Simulation summary

Task: estimate the DFT (PBEsol) result for Pd (Fm-3m) (at 5 GPa).
Answer: density of states within about 0.2 eV of the Fermi energy 2.082 states/eV per atom, average v$_{F}$ 3.050 10⁵ m/s and melting temperature 2045 K
In experiments on Pd (Fm-3m) at ambient pressure, the melting point is 1552 °C (99.99% purity).

Q: What does DFT (PBEsol) give for orthorhombic MgFeCr$_{4}$O$_{8}$ (magnesium iron chromium oxide) (Imm2, orthorhombic) ([100] axis strained uniaxially by -1.5%) (remark: doubtful)?
A: The density of states within about 0.4 eV of the Fermi energy is 0.231 states/eV per atom and the spin polarization near E$_{F}$ is -97.74 %.

Q: What does r2SCAN meta-GGA give for tetragonal AuAg$_{9}$InSn intermetallic (P4mm, tetragonal) ([001] axis strained uniaxially by -1%)?
A: The density of states within about 0.4 eV of the Fermi energy is 0.277 states/eV per atom, the E$_{strained}$ − E$_{unstrained}$ is 0.446 meV per atom and the applied uniaxial stress (σ > 0 for tension) is -0.729 GPa.

Q: What does DFT (PBE) give for orthorhombic CaZn$_{2}$S$_{2}$Te (Imm2, orthorhombic)?
A: The formation enthalpy is -0.92 eV/atom.

Q: What does MACE-MPA-0 (machine-learned potential) give for TiMo2 (P-3m1)?
A: The G$_{Hill}$ is 73.55 GPa, the E$_{VRH}$ is 197.6 GPa, the elastic stiffness c11 is 304.0 GPa, the elastic stiffness c12 is 154.3 GPa, the elastic stiffness c13 is 173.8 GPa and the elastic stiffness c33 is 280.0 GPa.

Q: What does DFT (PBEsol) give for tetragonal TlAsGe$_{2}$N$_{4}$ (I$\bar{4}$, tetragonal) (at p = 2 GPa) (remark: doubtful: the average over energy may be far from the value at the Fermi level itself, and can even change the other way)?
A: The density of states within about 0.2 eV of the Fermi energy is 0.679 states/eV per atom.

Q: What does DFT (PBE) give for monoclinic ordered Hf$_{0.5}$Ti$_{0.5}$S$_{2}$ (P2/m, monoclinic) (remark: doubtful: it includes the strain energy of another functional's geometry)?
A: The formation enthalpy is -1.42 eV/atom.

Task: estimate the DFT (PBE) result for a 2D sheet of niobium diselenide.
Answer: density of states within about 0.2 eV of the Fermi energy 0.700 states/eV per atom and average in-plane Young's modulus Y$_{2D}$ 72.05 N/m

Q: What does PBE0@PBE give for a 2D sheet of ordered W$_{0.5}$Mo$_{0.5}$S$_{2}$ (in the unit cell of WMoSe$_{4}$)?
A: The CBM depth below vacuum is 4.14 eV.

Q: What does DFT (PBE) give for Pt4GeSi3 (Cmc21) (-1% biaxial strain in the (001) plane)?
A: The V/N is 15.6 Å³ per atom.

Task: estimate the GW (G₀W₀@PBE) result for trigonal ordered Ga$_{0.5}$Al$_{0.5}$N (P3m1, trigonal) (in the unit cell of InAlN$_{2}$).
Answer: theoretical minimum direct energy gap 2.240 eV

Task: estimate the PET-OMat-S+D3(BJ) (machine-learned potential) result for tetragonal ordered Cd$_{0.25}$Hg$_{0.75}$I$_{2}$ (P$\bar{4}$2m, tetragonal).
Answer: V/N 40.2 Å³ per atom

Task: estimate the revPBE result for orthorhombic FePI (Pmn2$_{1}$, orthorhombic) (+2% strain along the [010] axis, no transverse cell relaxation).
Answer: E$_{strained}$ − E$_{unstrained}$ 2.417 meV per atom and applied uniaxial stress (σ > 0 for tension) 1.845 GPa

Q: What does revPBE give for LaCuTi2O6 (P4/mmm) (remark: doubtful)?
A: The m$_{h}$* (harmonic average over directions) is 3.972 m_0.

Task: estimate the optB88-vdW result for rhombohedral BiSbSeTe$_{2}$ (R3m, rhombohedral).
Answer: min. optical phonon freq. at Γ (imag. as negative) 40.70 cm^-1

Q: What does DFT (PBEsol) give for tetragonal ordered In$_{0.5}$Ga$_{0.5}$Te (I4/mcm, tetragonal) (remark: without LO-TO splitting)?
A: The ω$_{max}$(Γ) is 219 cm^-1.

Task: estimate the MEAM (force field) result for tetragonal MnFeNi$_{6}$ intermetallic (P4/mmm, tetragonal) (biaxially strained by -0.8% in the (001) plane).
Answer: V/N 11.2 Å³ per atom

Task: estimate the PW91 result for cubic LaIn$_{3}$ intermetallic (Pm$\bar{3}$m, cubic) (remark: doubtful).
Answer: average v$_{F}$ 6.006 10⁵ m/s

Q: What does DFT (PBE) give for trigonal YLuO$_{3}$ (yttrium lutetium oxide) (P3m1, trigonal) (biaxially strained by -3% in the (0001) plane)?
A: The theoretical minimum direct energy gap is 4.182 eV.

Q: What does DFT (PBE) give for HfSi (P63/mmc)?
A: The V/N is 20.2 Å³ per atom.
In experiments on HfSi (Pnma), the volume is 16.97 Å³/atom (diffraction).

Q: What does PBE+D3(BJ) give for 1T-hafnium diselenide (P$\bar{3}$m1, trigonal)?
A: The V/N is 24.2 Å³ per atom.

Task: estimate the PBE+D3(BJ) result for trigonal SnNbS$_{2}$Se$_{2}$ (P3m1, trigonal).
Answer: V/N 22.0 Å³ per atom

Task: estimate the DFT (PBE) result for InGa5Al2As8 (Cm).
Answer: theoretical minimum direct energy gap 0.188 eV

Task: estimate the r2SCAN meta-GGA result for Ga2AlSb3 (C2/m) (+2% biaxial strain in the (001) plane).
Answer: unit-cell edge length a 6.105 angstrom, b lattice parameter 5.813 angstrom, unit-cell parameter c 8.091 angstrom, ρ$_{calc}$ 6.187 g/cm^3, average nearest-neighbour interatomic distance 2.907 angstrom and shortest Sb–neighbor distance in the first coordination shell 2.907 angstrom

Task: estimate the DFT (PBEsol) result for a 2D sheet of W$_{3}$S$_{4}$Se$_{2}$.
Answer: unit-cell edge length a 3.187 angstrom, b lattice parameter 16.54 angstrom, average nearest-neighbour interatomic distance 2.425 angstrom, vertical height h between the lowest and highest atoms 3.303 angstrom, shortest S–neighbor distance in the first coordination shell 2.390 angstrom and d$_{max}$ from S to its first coordination shell 2.408 angstrom

Task: estimate the r2SCAN meta-GGA result for cubic Pb$_{2}$ZrRuO$_{6}$ (lead zirconium ruthenium oxide) (Fm$\bar{3}$m, cubic).
Answer: V/N 13.3 Å³ per atom

Q: What does DFT (PBEsol) give for orthorhombic MoFePt$_{2}$ intermetallic (Pmmm, orthorhombic)?
A: The total magnetic moment per atom is 0.00 Bohr magnetons per atom.

Q: What does DFT (PBE) give for L11 NiCu (R-3m) (-3.6% biaxial strain in the (0001) plane)?
A: The theoretical bandgap is 0.00 eV.

Task: estimate the DFT (PBE) result for monoclinic TaWMo$_{2}$ intermetallic (P2/m, monoclinic) (biaxially strained by -2% in the (001) plane).
Answer: d$_{max}$ from W to its first coordination shell 2.829 angstrom and out-of-plane strain normal to (001) 2.040 %

Q: What does DFT-LDA give for rhombohedral ordered InP$_{0.5}$Sb$_{0.5}$ (R3m, rhombohedral)?
A: The V/N is 29.2 Å³ per atom.

Q: What does PW91 give for trigonal InBAsSb (P3m1, trigonal)?
A: The formation enthalpy is 0.21 eV/atom.

Task: estimate the r2SCAN meta-GGA result for orthorhombic Ca$_{3}$P$_{4}$ (calcium phosphide) (Fdd2, orthorhombic).
Answer: ρ$_{calc}$ 2.584 g/cm^3, average nearest-neighbour interatomic distance 2.509 angstrom, unit-cell edge length a 13.70 angstrom, b lattice parameter 16.48 angstrom, unit-cell parameter c 5.557 angstrom and mean Ca-site bond distance (CN = 8) 2.993 angstrom